Computed values

Within DFT (PBE), CsRbSn₂Br₆ (space group No. 123) ((100) in-plane biaxial strain of +3%) is found to have a volume of 43.1 Å³/atom. GeSi₂C₃ (space group No. 186) ((112̄0) in-plane biaxial strain of -0.8%) was studied in DFT (PBE), where its volume equals 10.9 Å³/atom. Within Tersoff (force field), 4H-Ge ((0001) in-plane biaxial strain of -2.4%) is found to have a volume of 21.8 Å³/atom. In the lab, unstrained Ge (Fd-3m) shows a volume of 22.64 Å³/atom (298 K, diffraction). Within DFT (PBEsol), LaRu₂Ge₂ (space group No. 139) ((110) in-plane biaxial strain of +1%) is found to have a volume of 18.6 Å³/atom. Within DFT (PBEsol), Ba₂Zr₆BCl₁₇ (space group No. 87) (under 1 GPa) is found to have a volume of 23.9 Å³/atom. Experimentally, Ba2Zr6BCl17 (I4/m) at ambient pressure has a volume of 25.01 Å³/atom (diffraction). Pt₇Ge₂Si₂ (space group No. 156) was studied in DFT (PBEsol), where its volume equals 16.0 Å³/atom. Within DFT (PBEsol), HFeS2 (space group Cmcm) (at 6 GPa) (remark: doubtful) is found to have a volume of 12.7 Å³/atom. Zr₂Al (space group No. 140) ((001) in-plane biaxial strain of +0.5%) was studied in DFT (PBEsol), where its volume equals 20.4 Å³/atom. hexagonal WO3 (space group P6/mmm) (+0.5% uniaxial strain along [11-20]) was studied in DFT (PBE), where its volume equals 15.5 Å³/atom. When unstrained WO3 (P6/mmm) is measured, the volume is 14.99 Å³/atom (diffraction). Au2PdSn (space group C2/m) (at 0.5 GPa) was studied in MACE-MPA-0 (machine-learned potential), where its volume equals 19.1 Å³/atom. δ3-MoN (uniaxial strain ∥ [0001]: -1%) was studied in MACE-MPA-0 (machine-learned potential), where its volume equals 9.9 Å³/atom. Experimentally, unstrained MoN (P63mc) has a volume of 10.01 Å³/atom (diffraction). 2H-WSe₂ (space group No. 194) ((0001) in-plane biaxial strain of -0.5%) was studied in MACE-MPA-0+D3(BJ) (machine-learned potential), where its volume equals 20.4 Å³/atom. When unstrained WSe2 (P63/mmc) is measured, the volume is 20.15 Å³/atom (diffraction). Within EAM (force field), Fe₃Co₂Ni (space group No. 65) (remark: doubtful: it relaxed to a cell whose proportions differ from the given one's by over 8%) is found to have a volume of 11.4 Å³/atom. MnZnPI (space group No. 8) ((010) in-plane biaxial strain of +1.5%) was studied in DFT (PBE), where its volume equals 27.0 Å³/atom. Cs₃BiSbBr₉ (space group No. 156) (uniaxial strain ∥ [11̄00]: +2.4%) was studied in DFT (PBE), where its volume equals 42.0 Å³/atom. Ge2C3 (space group R-3m) was studied in GFN1-xTB (tight binding), where its volume equals 11.5 Å³/atom.